First-principles data

MgVSiO<sub>5</sub> (space group Cc, monoclinic)
functional: vdW-DF-cx
maximum local spin moment: 0.947 μ_B

SnH<sub>2</sub>F<sub>2</sub> (space group P2<sub>1</sub>, monoclinic), Ga<sub>Sn</sub> defect, 1 in 6
functional: rVV10
remark: doubtful: differences from other cells or methods may come from unequal k-meshes, smearings or other settings
maximum local spin moment: 0.198 μ_B

PtMn (space group P4/mmm, tetragonal)
functional: HSE06
maximum local spin moment: 4.258 μ_B
experimental value: ordered moment = 4.3 μB (powder, for Mn, 295 K, neutron diffraction)

Cs2LiCrBr6 (space group P-3m1)
functional: PBEsol
maximum local spin moment: 2.740 μ_B